Task: estimate the r²SCAN+rVV10 result for WSnSe<sub>4</sub> (No. 156).
Answer: density 7.235 g/cm3, ⟨d<sub>NN</sub>⟩ 2.620 angstrom, cell length a 3.617 angstrom, lattice parameter c 12.53 angstrom and mean distance between the selenium site and the 3 closest atoms 2.620 angstrom

Task: estimate the DFT-PBE result for HfTi<sub>2</sub>Ta<sub>3</sub>N<sub>6</sub> (No. 25) (+1.5% [001] uniaxial strain).
Answer: electronic density of states near the Fermi level (within about 0.4 eV) 0.423 states/eV per atom, energy relative to the unstrained structure 2.520 meV/atom and applied uniaxial stress (σ > 0 for tension) 4.692 GPa

Q: What does DFT (LDA) give for Y3In3AlGaN8 (Cm) (+1.2% uniaxial strain along [001])?
A: The maximum distance from Al to its first-shell neighbors is 2.406 angstrom and the mean transverse normal strain is -0.331 %.

Task: estimate the SevenNet-0 (machine-learned potential) result for LiAuGa2 (Fm-3m).
Answer: frequency of the lowest Γ-point optical mode (negative values denote imaginary frequencies) 78.99 cm-1

Q: What does optB86b-vdW give for ZrSSe (P3m1)?
A: The enthalpy of formation is -1.5 eV/atom.

Q: What does GFN1-xTB (tight binding) give for SiC<sub>3</sub> (No. 44) (uniaxial [100] strain of +3%, laterally clamped)?
A: The hole conductivity effective mass (directional harmonic mean) is 1.052 mₑ, the energy relative to the unstrained structure is 12.52 meV/atom and the applied uniaxial stress (σ > 0 for tension) is 15.52 GPa.

Q: What does DFT-PBEsol give for cubic spinel Mn3O4 (Fd-3m)?
A: The atomic volume is 10 Å^3/atom.
As measured, Mn3O4 (I41/amd) has a volume of 11.22 Å³/atom (diffraction).

Q: What does DFT-PBEsol give for Sr<sub>2</sub>ZrSnO<sub>6</sub> (No. 123)?
A: The calculated bandgap energy is 2.7 eV.

Task: estimate the DFT (r2SCAN) result for PtNi<sub>3</sub> (No. 12) (FM state) (remark: doubtful: it includes the strain energy of another functional's geometry).
Answer: enthalpy of formation -0.1 eV/atom

Task: estimate the DFT-PBEsol result for ThRh2 (P63/mmc).
Answer: frequency of the lowest Γ-point optical mode (negative values denote imaginary frequencies) 63.36 cm-1

Task: estimate the MEAM (force field) result for Al<sub>3</sub>Fe (No. 221) (ε<sub>biax</sub> = -1.2% in the (110) plane).
Answer: atomic volume 14 Å^3/atom

Q: What does HSE06@PBE give for TlI (Fm-3m) (+1% biaxial strain in the (001) plane)?
A: The calculated bandgap energy is 2.8 eV.
In the lab, unstrained TlI (Cmcm) shows a band gap of 2.8 eV.

Q: What does PBE+D3(BJ) give for LiTi<sub>3</sub>S<sub>6</sub> (No. 164) (ε<sub>biax</sub> = +2% in the (0001) plane)?
A: The relative change in the (0001) interplanar spacing is -0.764 %.

Task: estimate the DFT-PBE result for CoCu (Cmmm) (remark: doubtful: the run may have ended in a false, metastable or unconverged electronic or spin state).
Answer: electronic density of states near the Fermi level (within about 0.2 eV) 2.176 states/eV per atom, avg. Fermi velocity v<sub>F</sub> 1.737 10⁵ m/s and largest on-site spin moment 0.000 Bohr magnetons

Q: What does PET-OMat-S (machine-learned potential) give for Ge<sub>3</sub>Si (No. 186)?
A: The atomic volume is 23 Å^3/atom.

Task: estimate the r²SCAN+rVV10 result for InS (F-43m) (remark: doubtful: it includes the strain energy of another functional's geometry).
Answer: enthalpy of formation -0.3 eV/atom
When InS (Pnnm) is measured, the formation enthalpy is -138.1 kJ/mol (298.15 K).